Computed values

ScBiSb$_2$Se$_2$Te$_4$, 2D sheet, -1.5% uniaxial strain along the shortest lattice vector | DFT (PBE) | calculated band gap: 0.87 eV
strontium lead oxide SrPbO$_3$ in Imma | SevenNet-0 (machine-learned potential) | lowest optical phonon at the zone centre (negative if imaginary): -43.88 cm⁻¹
scandium telluride Sc$_4$Te$_3$ in R-3m | DFT (PBEsol) | density of states within about 0.2 eV of the Fermi level: 0.758 states/eV per atom
SiGe in Pmma | Tersoff (force field) | lowest optical phonon at the zone centre (negative if imaginary): 180.2 cm⁻¹
CoAl in R-3m, -1% biaxial strain in the (0001) plane | MEAM (force field) | energy relative to the unstrained cell: 1.111 meV/atom | mean in-plane stress, positive in tension: -1.309 GPa
Sr$_2$PH in P4/mmm | PET-MAD-S 1.6 (machine-learned potential) | lowest optical phonon at the zone centre (negative if imaginary): -37.78 cm⁻¹
Mg$_3$H$_4$Se$_5$ in P-3m1, under 4 GPa pressure | r²SCAN+D3(BJ) | calculated smallest direct gap: 2.820 eV
Ga$_4$As$_3$Bi in Pmm2, biaxially strained by +0.75% in the (001) plane | GFN1-xTB (tight binding) | energy relative to the unstrained cell: 0.620 meV/atom | mean in-plane stress, positive in tension: 0.495 GPa
KClF4 in I4/mcm | DFT (r2SCAN) (remark: doubtful) | lattice constant c: 10.75 Å [expt.: a = 6.037, c = 10.757 Å (single crystal, 100 K, single-crystal X-ray diffraction)]
CsCl-type RuSi, biaxially strained by +3% in the (110) plane | DFT (PBEsol) (remark: without LO-TO splitting) | top optical phonon: 275 cm⁻¹
YScInAlO6 in R3, +1.5% uniaxial strain along [1-100] | hybrid DFT (HSE06) | calculated band gap: 5.17 eV
calcite-type CoCO$_3$ | DFT (PBEsol) | net moment: 0.00 μB per atom
yttrium niobium oxide YNbO$_4$ in P2/c, input structure in space group P2/c | PBE0@PBE | calculated smallest direct gap: 6.462 eV [expt.: YNbO4 (monoclinic fergusonite, C2/c): band gap 4.56 eV (powder, 300 K, diffuse reflectance)]
NdMn$_2$BP in Cmcm | DFT (PBE) | volume: 14.4 Å³ per atom
SrSi$_6$N$_8$ in Imm2 | MACE-MPA-0 (machine-learned potential) | energy of formation: -1.16 eV per atom
Cs$_2$Cd$_3$N$_2$Se in P6/mmm | MACE-MPA-0 (machine-learned potential) | lowest optical phonon at the zone centre (negative if imaginary): -193.1 cm⁻¹
HfTaCSi in R3m, under 10 GPa pressure | PET-OMAD-S (machine-learned potential) | volume: 13.7 Å³ per atom
Bi$_3$SbSe$_6$, 2D sheet | HSE03 (remark: doubtful) | electron affinity: 4.86 eV
hafnium vanadium sulfide HfVS$_4$ in P-3m1, biaxially strained by +1% in the (0001) plane | PBE+D3(BJ) | strain normal to the (0001) plane: -0.506 %
Mg$_4$S$_3$Te in P3m1 | DFT (PBEsol) (remark: without LO-TO splitting) | top optical phonon: 387 cm⁻¹
RuIrCo2 in C2/m, +1.6% uniaxial strain along [010] | DFT (PBEsol) | density of states within about 0.2 eV of the Fermi level: 1.462 states/eV per atom | mean Fermi velocity: 3.274 10⁵ m/s | spin polarisation near the Fermi level: -8.91 % | largest spin moment on one atom: 1.293 μB
TaNb3C3 in R3m, +1.5% biaxial strain in the (0001) plane | DFT (PBE) | volume: 12.8 Å³ per atom
Cd-Al compound Cd$_5$Al$_3$ in Amm2 | DFT (PBEsol) | lattice constant a: 5.186 Å | lattice constant b: 5.678 Å | lattice constant c: 10.84 Å | density: 6.688 g/cm³ | mean distance to the nearest neighbour: 2.813 Å | shortest distance from Cd to its first shell of neighbours: 2.839 Å
In$_3$Al$_2$BP$_6$ in Cm | SevenNet-0 (machine-learned potential) (remark: without LO-TO splitting) | top optical phonon: 560 cm⁻¹